At the PBEsol level, a two-dimensional crystal of TaWS4 shows an electronic density of states near the Fermi level (within about 0.2 eV) of 0.407 states/eV per atom. At the LDA level, tetragonal SrFe2ZrO6 (P4/mmm) shows an electronic density of states near the Fermi level (within about 0.2 eV) of 0.560 states/eV per atom, a spin polarisation of the electronic states near the Fermi level of -57.46 % and a max. atomic spin moment ms of 1.412 Bohr magnetons. At the PBEsol level, Pd2Ni6Ge7Si (Pm) shows a mean atomic volume of 13.7 Å³ per atom. According to PET-OMat-S (machine-learned potential), cubic YFeTe3 (Pm-3m) has a lowest zone-center optical phonon frequency (negative if imaginary) of -119.7 cm-1. At the PET-OMat-S (machine-learned potential) level, orthorhombic NiCu2Al (Cmmm) (+1.5% (010) biaxial strain) shows an E(ε) − E(0) of 0.472 meV per atom and an average in-plane normal stress (+ tensile, − compressive) of 0.328 GPa. At the optB86b-vdW level, CuPt-ordered InGaSb2 (R3m) (remark: doubtful: it includes the strain energy of another functional's geometry) shows a structural energy difference relative to the Cm form of -72.40 meV per atom. According to PBE, α-calcium pentafluoroaluminate (shear strain of +1.5% between the [001] and [010] directions) has an average distance from each atom to its closest neighbor of 1.875 Å, a minimum distance from Al to its nearest neighbors of 1.778 Å and a longest Al–neighbour distance in the first coordination sphere of 1.901 Å. According to r2SCAN, a two-dimensional crystal of Ge3BiSb5Te12 has an average distance from each atom to its closest neighbor of 2.979 Å, a thickness d from the bottommost to the topmost atom of 10.85 Å, a lattice parameter a of 7.432 Å and an average distance from the Ge site to its 6 nearest neighbors of 3.000 Å. According to r2SCAN, Nb2O5 (Pbam) has a formation enthalpy of -2.86 eV atom⁻¹. Measurements on Nb2O5 (phase not stated) find a formation enthalpy of -1940 kJ/mol (298 K). According to SCAN, LaLuTa2O8 (P2) has a mean atomic volume of 12.8 Å³ per atom. At the LAK level, InAl3N3As (P3m1) (+3% biaxial strain in the (0001) plane) shows an electronic density of states near the Fermi level (within about 0.2 eV) of 0.087 states/eV per atom. At the r2SCAN level, tetragonal YCd4PO4 (P4/mmm) shows a mean atomic volume of 16.4 Å³ per atom. According to PET-OMat-S (machine-learned potential), cubic Mg2TlAl (F-43m) (remark: without LO-TO splitting) has a highest phonon wavenumber at q = 0 (without LO–TO splitting) of 202 cm-1. According to PET-OMAD-S (machine-learned potential), orthorhombic ZnZr2NiIn (Cmmm) (pressurized to 5 GPa) has a mean atomic volume of 17.0 Å³ per atom. At the GW (G0W0 from PBE) level, zinc-blende ZnS (F-43m) (+3% biaxial strain in the (001) plane) shows a calculated smallest direct gap of 2.886 eV. In experiments on unstrained ZnS (sphalerite, F-43m), the band gap is 3.6 eV. At the PBE level, hexagonal Hf5GaSn3 (P6_3/mcm) shows a mean atomic volume of 21.3 Å³ per atom. At the MACE-MPA-0 (machine-learned potential) level, AgCuGa2Se4 (I-4) (-0.75% uniaxial strain along [110]) shows an E(ε) − E(0) of 0.233 meV per atom and a σ (uniaxial, tension positive) of -0.413 GPa. At the r2SCAN level, K2SbNbO6 (Pm) (+4.5% shear strain between [100] and [010]) shows a me* of 0.27 mₑ. At the PBE+D3(BJ) level, TaMoSSe3 (P3m1) shows a mean atomic volume of 19.9 Å³ per atom. At the HSE06 level, tetragonal scandium niobate (P-4m2) shows a calculated smallest direct gap of 3.585 eV. In experiments on ScNbO4 (monoclinic wolframite-type, P2/c), the band gap is 4.8 eV (powder, UV-vis diffuse reflectance). According to GW (G0W0 from PBE), trigonal AlB3N4 (P3m1) (+2% (11-20) biaxial strain) has a calculated VBM–CBM gap of 4.85 eV. According to WC, a two-dimensional crystal of As6SSe4Te4 (remark: doubtful: it includes the strain energy of another functional's geometry) has a formation enthalpy of -0.04 eV atom⁻¹. At the PBE0@PBE level, orthorhombic sodium niobium oxide (Pna2_1) shows a calculated smallest direct gap of 5.370 eV. In the lab, NaNbO3 (Pbcm) shows a smallest direct gap of 4.45 eV (295 K, spectroscopic ellipsometry). At the PBEsol level, orthorhombic iron(III) tantalate (Cmmm) (remark: not the ground state) shows an electronic density of states near the Fermi level (within about 0.2 eV) of 0.254 states/eV per atom, a spin polarisation of the electronic states near the Fermi level of -61.99 %, a max. atomic spin moment ms of 3.925 Bohr magnetons and a structural energy difference relative to the P21/c form of -8.43 meV per atom. Experimentally, FeTaO4 (P42/mnm) has an ordered moment of 2.96 μB (for Fe, 77 K). According to PBE, Al2O3 (R-3) (-3% biaxial strain in the (0001) plane) has a lowest zone-center optical phonon frequency (negative if imaginary) of 277.2 cm-1, a direction-averaged optical dielectric constant of 3.092, an isotropically averaged refractive index n(λ → ∞) of 1.758 and a birefringence Δn (ne − no) of -0.019. In the lab, unstrained Al2O3 (phase not stated) shows an electronic permittivity of 3.05, a refractive index of 1.77 (artificial alumina, 99.98% pure) and a size of the birefringence of 0.008. At the PBE level, SnGeSi8 (R3m) (+0.75% biaxial strain in the (0001) plane) shows an E(ε) − E(0) of 1.333 meV per atom and an average in-plane normal stress (+ tensile, − compressive) of 1.330 GPa. At the PBEsol level, rock salt boron arsenide shows an electronic density of states near the Fermi level (within about 0.2 eV) of 0.387 states/eV per atom and a Fermi velocity averaged over the Fermi surface of 12.17 10⁵ m/s. According to r2SCAN, tetragonal SnGe (I-4m2) (uniaxial [110] strain of +2%) has a N(EF) of 0.416 states/eV per atom, a Fermi velocity averaged over the Fermi surface of 13.16 10⁵ m/s, an E(ε) − E(0) of 3.449 meV per atom and a σ (uniaxial, tension positive) of 2.385 GPa. According to r2SCAN+D3(BJ), WHfS3Te (P3m1) has an electronic density of states near the Fermi level (within about 0.2 eV) of 0.402 states/eV per atom. According to rVV10, MgSnO2 (P4/nmm) has a mean atomic volume of 17.7 Å³ per atom. According to PET-MAD-S 1.6 (machine-learned potential), rhombohedral Al2AsSb (R3m) (remark: without LO-TO splitting) has a highest phonon wavenumber at q = 0 (without LO–TO splitting) of 353 cm-1. At the PBE level, rhombohedral CsGeCl3 (R3m) (-1.5% biaxial strain in the (0001) plane) shows an εzz (z normal to the (0001) plane) of 1.759 %.